1. MnHgSSe (space group R3m): DFT (LDA) (remark: not the ground state) volume 23.8 Å³/atom
2. TaNb₇C₄N₄ (space group C2): DFT-PBEsol density of states within about 0.4 eV of the Fermi level 0.518 states/eV per atom
3. ceria (CeO₂) (space group Fm-3m), under uniaxial strain of -1% in the [110] direction: DFT-PBE volume 13.6 Å³/atom [lab value: unstrained CeO2 (Fm-3m): volume = 13.20 Å³/atom (diffraction)]
4. Mo₃ReS₈ (space group Imm2), +3.6% [001]/[010] shear strain: GFN1-xTB (tight binding) density of states within about 0.4 eV of the Fermi level 0.240 states/eV per atom
5. MgCd₂CuO₄ (space group R3m): CHGNet 0.3.0 (machine-learned potential) shear modulus (Hill average) 18.86 GPa, Young's modulus (Hill average) 52.98 GPa, elastic constant C11 125.9 GPa, elastic constant C12 74.88 GPa, elastic constant C13 71.30 GPa, elastic constant C33 150.1 GPa
6. LaTiGe (space group P4/nmm): DFT-PBEsol volume 22.3 Å³/atom
7. CuPt-type InGaP₂, -1.2% isotropic strain within the (10-10) plane: DFT-PBE (remark: without LO-TO splitting) highest zone-center phonon 348 cm-1 [lab value: unstrained InGaP2 (alloy, F-43m): highest zone-centre phonon = 372 cm⁻¹ (infrared transmission)]
8. TiNbMo₂ (space group Imm2): DFT-PBEsol volume 15.9 Å³/atom